Calculated properties

compound, space group, method, average volume per atom [Å^3/atom], experimental value
Nb3AlC2, P63/mmc, GGA-PBEsol, 13.2, -
BaTaF7, Pa-3, r2SCAN0, 13.4, -
TaNi3Pt4, I4/mmm, r²SCAN, 13.8, -
Mg2Zn17, R-3m, r²SCAN, 15.3, -
Li2SiOS2, Cmc21, HSE06+D3, 15.5, -
Rh2O3(II)-type Al2O3, -, HSE, 8.3, Al2O3 (R-3c): volume 8.47 Å³/atom (diffraction)
PdAs2, Pa-3, r²SCAN, 18.3, volume 17.87 Å³/atom (diffraction)
Fe8Zn, I4/mmm, r²SCAN, 11.9, -
Cu2BeGeSe4, I-4, HSE, 20.4, -
SrAg2, Imma, revTPSS, 24.9, volume 25.57 Å³/atom (diffraction)
ZrTe4, P21/m, r2SCAN+rVV10, 32.5, -
clinoenstatite (MgSiO3), -, r²SCAN, 10.4, volume 10.46 Å³/atom (diffraction)